| crystal | symmetry | case | theory | remark | result | experiment |
|---|---|---|---|---|---|---|
| La2Cr2C3 | C2/m | Cu substituting for Cr, 1 in 8 | PBEsol | - | D(E) averaged from about 0.4 eV below to about 0.4 eV above EF 0.665 states/eV per atom | - |
| eta-Ti₄Ni₂O | - | nitrogen incorporated on the oxygen sublattice, 1 in 4 | HSE06 | - | substitutional energy 1.65 eV | - |
| orthorhombic MgPd₆Ag₅(010) surface | Cmmm | 6.0 Å film | PBEsol | - | surface energy γ 1.47 J/m² | - |
| monoclinic Sc₃Zn₉Al₂ | C2/m | lutetium incorporated on the scandium sublattice (12-fold site), 1 in 6 | HSE06 | - | substitutional energy -0.13 eV | - |
| monoclinic Ba₂GeBi₂ | C2/m | rubidium incorporated on the barium sublattice (10-fold site), 1 in 12 | HSE06 | - | substitutional energy 1.86 eV | - |
| orthorhombic Ru₃Co₂Rh₃ | Pmm2 | - | r²SCAN | - | D(E) averaged from about 0.4 eV below to about 0.4 eV above EF 1.103 states/eV per atom; spin polarisation of the electronic states near the Fermi level 2.40 %; largest atomic spin magnetic moment 1.939 μ_B; energy of mixing ΔE_mix (reference states: Ru₃Rh₅ and Ru₃Co₅, both in space group Pmm2) 27.42 meV/atom | - |
| monoclinic Pb₄SnSTe₄ | C2/m | neutral vacancy on the tellurium sublattice (next to 3 Pb and 3 Sn), 30-atom cell, from the pure elements | PET-OMat-S (machine-learned potential) | - | energy of formation 1.88 eV | - |
| tetragonal BNT | P4mm | - | LDA | - | calculated max. energy gap near EF 2.333 eV; calculated gap between the highest occupied and lowest unoccupied levels 2.333 eV | Bi0.5Na0.5TiO3 (rhombohedral perovskite, R3c): band gap = 3.07 eV (powder, UV-vis absorption) |
| rhombohedral Mg₈ScPt₆(112̄0) surface | R3̄ | 7.7 Å film | r²SCAN | - | surface energy γ 1.39 J/m² | - |
| hexagonal TiCrC | P6̄2m | phosphorus incorporated on the carbon sublattice (9-fold site), 1 in 9 | PBEsol+DMFT | - | maximum PM-phase persistent d-shell moment 0.617 μ_B; largest instantaneous d-shell magnetic moment 1.998 μ_B | - |
| tetragonal HfTaSi(100) surface | P4/nmm | 5.7 Å film | r²SCAN | - | vacuum work function 4.18 eV | - |
| Ta3Mo3S5NSe6 | - | sheet, middle pair | mBEEF | doubtful: it includes the strain energy of another functional's geometry | pair association energy (negative favors association) -0.485 eV | - |
| orthorhombic aluminum chloride oxide | Pca2₁ | two-dimensional structure, 1 layer | HSE06+D3 | - | mean nearest-neighbour distance 1.880 Å; thickness between the outermost atoms 5.502 Å; unit-cell parameter a 4.937 Å; unit-cell parameter b 5.521 Å | - |
| rhombohedral ScHf₂Rh₄Zn | R3̄m | aluminum incorporated on the zinc sublattice, 1 in 4 | HSE06 | - | substitutional energy -0.60 eV | - |
| hexagonal AuCuGa₂O₄(112̄0) surface | P6̄m2 | 7.5 Å film | r2SCAN+D4 | - | ionization potential 4.67 eV | - |
| tetragonal Ta₄Mn₅Al | P4/mmm | neutral vacancy on the aluminum sublattice, 40-atom cell | r²SCAN | doubtful: the reference from which the result counts may be unsound | average nearest-neighbor outward relaxation at the defect site -0.052 Å; largest atomic shift in the host crystal 0.134 Å | - |
| tetragonal Cs₂TaOCl₅ | I4mm | neutral interstitial argon atom, 36-atom cell, from the pure elements | r²SCAN | - | energy of formation 0.74 eV | - |
| GaAl3PAs3 | Pmm2 | Hg substituting for Ga, 1 in 4 | WC | doubtful: it includes the strain energy of another functional's geometry | substitutional energy 1.56 eV | - |
| monoclinic HfTiGe₂O₈ | Cm | fluorine incorporated on the oxygen sublattice (site 4 of 8), 1 in 24 | r²SCAN | - | cell spin magnetic moment 1 μ_B; largest atomic spin magnetic moment 0.552 μ_B | - |
| monoclinic hafnium(IV) oxide | P2₁/c | cerium incorporated on the hafnium sublattice, 1 in 8 | r²SCAN | doubtful: two programs disagree under PBEsol | substitutional energy 1.11 eV | - |
| trigonal Hf₂TaNb₃C₆ | P3̄m1 | neutral vacancy on the hafnium sublattice, 36-atom cell | HSE06 | - | D(E) averaged from about 0.4 eV below to about 0.4 eV above EF 0.211 states/eV per atom | - |
| hexagonal ordered InP₀.₅As₀.₅(112̄0) surface | P6̄m2 | 5.8 Å film | r²SCAN | - | vacuum work function 5.24 eV | - |
| monoclinic K₂HSBr | P2₁/m | neutral sulfur self-interstitial, 40-atom cell | HSE06 | - | calculated max. energy gap near EF 3.830 eV; calculated gap between the highest occupied and lowest unoccupied levels 3.830 eV | - |
| rhombohedral Co₅NiCu(112̄0) surface | R3m | 6.1 Å film | r²SCAN | - | surface energy γ 2.45 J/m² | - |
| monoclinic RhSe₂O₈ | C2/m | - | rev-vdW-DF2 | - | mean Se–neighbor distance (4 nearest neighbors) 1.715 Å | - |
| tetragonal Pd₄Au₅(100) surface | I4/mmm | 8.5 Å film | r²SCAN | - | D(E) averaged from about 0.2 eV below to about 0.2 eV above EF 0.749 states/eV per atom | - |
| tetragonal CaMnRuGe₂(100) surface | I4̄m2 | 6.0 Å film | r²SCAN | doubtful: it includes the strain energy of another functional's geometry | surface energy γ 1.53 J/m² | - |
| triclinic Bi₂Sb₄Se₄Te₅ | P1 | neutral antisite selenium on the antimony sublattice (site 2 of 4), 30-atom cell, from the pure elements | HSE06+D3(BJ) | doubtful: it includes the strain energy of another functional's geometry | energy of formation 1.40 eV | - |
| rhombohedral lunar caustic | R3̄c | mercury incorporated on the silver sublattice, 1 in 6 | MACE-MPA-0+D3(BJ) (machine-learned potential) | - | substitutional energy 0.39 eV | - |
| monoclinic GaB₂As₂Sb | Cm | - | N12 | doubtful: the average over energy may be far from the value at the Fermi level itself, and can even change the other way | D(E) averaged from about 0.4 eV below to about 0.4 eV above EF 0.115 states/eV per atom | - |
| tetragonal RuNi₄Ga₅(110) surface | P4/mmm | 4.2 Å film | r²SCAN | - | surface energy γ 1.41 J/m² | - |
| TiIrGe | P-6m2 | (11-20) surface, 10.6 Å film | v2-sregTM | - | D(E) averaged from about 0.2 eV below to about 0.2 eV above EF 0.932 states/eV per atom | - |